Computed values

Q: What does DD-r2SCANH with spin-orbit coupling give for InGa₂P₃ in No. 119?
A: The calculated VBM–CBM gap is 2.16 eV.

Task: estimate the HSEsol result for Ge₁₅Si₃Se₂₈S₈ in No. 25.
Answer: calculated VBM–CBM gap 1.09 eV

Q: What does r2SCAN give for BaCd17Pb in R3m?
A: The calculated VBM–CBM gap is 0.00 eV.

Q: What does r2SCAN give for Ir₃Ga₄Ge₃ in No. 229?
A: The calculated VBM–CBM gap is 0.00 eV.

Q: What does HSE06 give for Tl₃LaS₃ in No. 148?
A: The calculated VBM–CBM gap is 2.10 eV.

Task: estimate the r2SCAN result for MgSc₂ZrN₄ in No. 123.
Answer: calculated VBM–CBM gap 0.00 eV

Q: What does HSE06 give for CaWN₂ in No. 122?
A: The calculated VBM–CBM gap is 0.00 eV.

Task: estimate the HSE06 result for PdF2-type cobalt fluoride.
Answer: calculated VBM–CBM gap 5.02 eV

Task: estimate the r2SCAN result for Ba₃Nb₆Si₄O₂₆ in No. 189.
Answer: calculated VBM–CBM gap 2.92 eV

Q: What does HSE06 give for CrVO4-type VPO4 in Cmcm?
A: The calculated VBM–CBM gap is 3.18 eV.

Q: What does HSE06 give for CaCuOI₂ in No. 164?
A: The calculated VBM–CBM gap is 1.83 eV.

Task: estimate the HSE06 result for MgInSbSe in No. 31.
Answer: calculated VBM–CBM gap 1.13 eV

Task: estimate the B3LYP result for Li₂ZnAl₂(CN₂)₅ in No. 21.
Answer: calculated VBM–CBM gap 5.38 eV

Q: What does r2SCAN give for bismuth zirconate in No. 19?
A: The calculated VBM–CBM gap is 3.27 eV.
Experimentally, Bi2Zr2O7 (defect fluorite, Fm-3m) has a band gap of 2.27 eV (powder, UV-Vis-NIR diffuse reflectance).

Q: What does r2SCAN give for L12 Ni₃Pt in No. 221?
A: The calculated VBM–CBM gap is 0.00 eV.

Task: estimate the HSE06 result for CuZnGe₃P₅ in No. 1.
Answer: calculated VBM–CBM gap 1.34 eV